First-principles data

copper scandium oxide (P6$_3$/mmc, No. 194) (cell parameters taken from CuInO$_2$) was studied in r2SCAN, where its calculated minimum direct band gap equals 2.585 eV. As measured, unstrained CuScO2 (3-layer polytype, R-3m) has an optical gap of 3.88 eV (powder, UV-vis absorption spectra).

Ca$_3$PSb (Pmm2, No. 25) (biaxially strained by -1.5% in the (010) plane) was studied in HSE06@PBE, where its calculated minimum direct band gap equals 0.840 eV.

Sc$_2$Ge$_2$Te$_5$ (P$\bar{3}$m1, No. 164) (uniaxially strained by -0.5% along [1$\bar{1}$00]) was studied in PBEsol0, where its calculated minimum direct band gap equals 1.687 eV.

Within WC, Pb$_4$Mg$_4$S$_7$Se (Cm, No. 8) (biaxially strained by +1% in the (100) plane) is found to have a calculated minimum direct band gap of 1.684 eV.

Within HSE06@PBE, Li$_2$TaNbO$_6$ (R3, No. 146) (+3% biaxial strain parallel to (0001), zero out-of-plane strain) is found to have a calculated minimum direct band gap of 5.942 eV.

Within PBE, cubic spinel germanium nitride is found to have a calculated minimum direct band gap of 2.244 eV.

Within PBEsol, AgLi$_3$H$_8$N$_4$ (I$\bar{4}$, No. 82) (+3% biaxial strain parallel to (001), zero out-of-plane strain) is found to have a calculated minimum direct band gap of 2.000 eV.

InAlSb$_2$ (P3m1, No. 156) was studied in HSE06, where its calculated minimum direct band gap equals 0.749 eV.